First-principles data

| Crystal | Symmetry | System | Method | Remark | Result | expt. |
|---|---|---|---|---|---|---|
| Rb2PtBrCl2I | Amm2 | - | HSE06 | - | heat of formation -1.38 eV/atom | - |
| In4CuO7 | C2/m | - | HSE06 | - | heat of formation -1.24 eV/atom | - |
| cubic perovskite lanthanum iron oxide | - | - | PBEsol | doubtful | average volume per atom 11.0 Å³ per atom | LaFeO3 (Pnma): volume = 12.10 Å³/atom (50 K, diffraction) |
| SnGeS₃ | P2₁/c | - | rev-vdW-DF2 | - | hole conductivity effective mass (directional harmonic mean) 0.795 m_0 | - |
| YRu₄Si₆ | I4̄2m | -4.5% uniaxial deformation along [110], cell otherwise fixed | PBEsol+DMFT | - | largest paramagnetic-state d-shell local moment at long times 0.071 μB; maximum instantaneous local moment of a d shell 1.407 μB; mass enhancement m*/m 1.058 | - |
| Ti₂IrGa₃ | R3̄m | - | PET-OMat-S (machine-learned potential) | - | bulk modulus B 148 GPa | - |
| ZrAu₈ | I4/mmm | - | HSE06 | - | near-Fermi-level density of states (DOS, window half-width ≈ 0.2 eV) 0.401 states/eV per atom | - |
| Pb₂OF₂ | P4₂/nmc | - | LDA | - | calculated energy gap 2.73 eV | - |
| Lu₂TaNbO₈ | P2 | lattice parameters set to Gd₂TaNbO₈ values | HSE06 | - | calculated energy gap 5.20 eV | - |
| CaSiP₂O₈ | C2/c | - | HSE06 | - | calculated minimum direct band gap 7.998 eV | - |
| L10 CoPt | P4/mmm | -0.75% biaxial strain in the (001) plane | WC | - | net magnetization 1.08 μB/atom | unstrained CoPt (P4/mmm): net moment = 1.2 μB/atom |
| Ga7P4Sb3 | R3m | +0.75% biaxial strain in the (11-20) plane | PBEsol | - | average volume per atom 23.8 Å³ per atom | - |
| SrB₂PbO₆ | R3̄ | biaxial ε∥ = +1.5%, (0001) plane | HSE06 | - | calculated energy gap 3.65 eV | - |
| Ti₂ZrSeTe₅ | P3m1 | lattice parameters set to Hf₂ZrSeTe₅ values | r²SCAN+D3(BJ) | - | mean distance to the closest neighbouring atom 2.793 Å; mean bond length between the Ti site and its 6 nearest neighbours 2.762 Å | - |
| Fe₂Co₅Ni₂Si | P4/mmm | - | PBEsol | doubtful | near-Fermi-level density of states (DOS, window half-width ≈ 0.2 eV) 1.840 states/eV per atom | - |
| CaLa₂CoBi | Imma | biaxial ε∥ = +1%, (001) plane | SevenNet-l3i5 (machine-learned potential) | - | E(ε) − E(0) 0.989 meV/atom; half-trace of the in-plane stress tensor (compression negative) 0.506 GPa | - |
| Sr₃SnTe₄ | Pmm2 | +2% uniaxial deformation along [001], cell otherwise fixed | r2SCAN | - | E(ε) − E(0) 2.439 meV/atom; applied uniaxial stress (σ > 0 for tension) 1.081 GPa | - |
| In₃Ga₃PAs₅ | R3 | +1% [0001] uniaxial strain | MACE-MPA-0 (machine-learned potential) | - | E(ε) − E(0) 0.853 meV/atom; applied uniaxial stress (σ > 0 for tension) 1.039 GPa | - |
| HfNi4Zn2Ge | P4/mmm | - | AM05 | - | heat of formation -0.36 eV/atom | - |
| molybdenum diphosphide | Pa3̄ | - | HSE06 | - | calculated energy gap 0.00 eV | MoP2 (orthorhombic Cmc21): band gap = 0 eV (metallic, no gap) |
| Zr₂FeCoNi₂GaAl | Pmm2 | - | PBEsol | - | heat of formation -0.49 eV/atom | - |
| Ca₂Pt₆Si | C2/m | - | HSE06 | doubtful: it includes the strain energy of another functional's geometry | heat of formation -0.93 eV/atom | - |
| CdAuF₅ | P1̄ | (001) biaxial strain, ε∥ = -2.25%, ε⊥ = 0 | r2SCAN | doubtful | conduction-band effective mass 5.41 m_0 | - |
| Y2Pt10Al3Ga | Amm2 | - | r2SCAN | - | average volume per atom 15.8 Å³ per atom | - |
| tetrafluorogermane | I4̄3m | - | mBJ | - | 50th-percentile optical transition energy 17.65 eV | - |
| α-Bi₂SeO₅ | Aem2 | - | optPBE-vdW | - | heat of formation -1.30 eV/atom | formation enthalpy = -1.169 eV/atom (298.15 K, determinations scatter widely, none recommended, solution calorimetry) |
| WMo2Ge2Si4 | C2/m | - | r2SCAN | - | lattice parameter along the a axis 12.56 Å; b 3.248 Å; c lattice constant 7.932 Å; theoretical density 8.377 g/cm3; mean distance to the closest neighbouring atom 2.596 Å; β (conventional cell) 129.1 degrees | - |
| In₄GaAs₅ | I4̄ | - | HSE06 | - | average volume per atom 27.2 Å³ per atom | - |
| TiPt₂Al | P4/mmm | biaxial ε∥ = -3%, (001) plane | PBEsol | - | wavenumber of the lowest-lying optical phonon at the Brillouin zone centre (negative if imaginary) 78.33 cm-1 | - |
| W₈Pt | I4/mmm | - | SCAN+rVV10 | doubtful: it includes the strain energy of another functional's geometry | heat of formation 0.09 eV/atom | - |
| Ba₂LaNbO₆ | C2/m | strained +3% in shear between [010] and [100] | PBEsol | doubtful | hole conductivity effective mass (directional harmonic mean) 2.016 m_0 | - |
| ScTaFeGe2 | C2/m | - | MACE-MPA-0 (machine-learned potential) | - | isotropic shear modulus μ (Hill approximation) 62.29 GPa; aggregate Young's modulus Y (VRH) 165.4 GPa; Poisson's ratio (Hill) 0.328; vL (polycrystal) 5.215 km/s; transverse elastic wave velocity in the polycrystal 2.641 km/s; Debye temperature from elastic constants 350.7 K | - |